Compound; Symmetry; Case; Theory; Remark; Highest-frequency Γ mode without LO–TO splitting [cm^-1]; experiment
Li3Tl; Fm-3m; at 3 GPa; AM05; without LO-TO splitting; 412; -
rhombohedral Y2CBr2; R-3m; +3.6% shear, axes [11-20] and [0001]; rVV10; without LO-TO splitting; 488; -
tetragonal intermetallic FePb2; P42/mnm; -; r2SCAN meta-GGA; "not the ground state; without LO-TO splitting"; 216; -
Rb2Au2HfS4; C222; -; r2SCAN meta-GGA; without LO-TO splitting; 358; -
tetragonal Be2SnSiAs4; I-4; -; HISS; without LO-TO splitting; 567; -
triclinic AuSeCl; P-1; keeping the AuSCl lattice; rVV10; without LO-TO splitting; 314; -
zincblende InP; -; -1% isotropic strain within the (110) plane; GFN1-xTB (tight binding); without LO-TO splitting; 341; unstrained InP (zinc blende, F-43m): highest zone-centre phonon = 302 cm⁻¹ (confocal micro-Raman)
SrPtTeO6; P312; -4.5% biaxial strain in the (0001) plane, other dimensions held; r2SCAN meta-GGA; without LO-TO splitting; 729; -